compound & symmetry & system & observed & method & result \\
\hline
scheelite-type hafnium germanate & - & Sb at the Ge position (Sb$_{Ge}$), 1 out of 4 & - & r2SCAN & calculated widest gap in the density of states around E$_{F}$ 2.241 eV; calculated HOMO-LUMO gap 0.323 eV \\
ScSb$_{3}$Se$_{4}$Te$_{2}$ & No. 8 & neutral H interstitial (H$_{i}$), 30-atom host supercell & - & LDA & calculated widest gap in the density of states around E$_{F}$ 0.584 eV; calculated HOMO-LUMO gap 0.000 eV \\
α-quartz GeO2 & P3221 & - & band gap = 6.6 eV (hexagonal, quartz type) & rSCAN & calculated widest gap in the density of states around E$_{F}$ 4.047 eV; calculated HOMO-LUMO gap 4.047 eV \\
α-Si3N4 & P31c & S substituting for N (site 3 of 4), 1 in 16 & undoped Si3N4 (P31c): optical gap = 5.6 eV (powder, diffuse reflectance edge) & HSE06@PBE & calculated widest gap in the density of states around E$_{F}$ 2.815 eV; calculated HOMO-LUMO gap 1.454 eV; net spin magnetic moment per cell 1 μ_B; maximum spin magnetic moment on a single atom 0.188 μ_B \\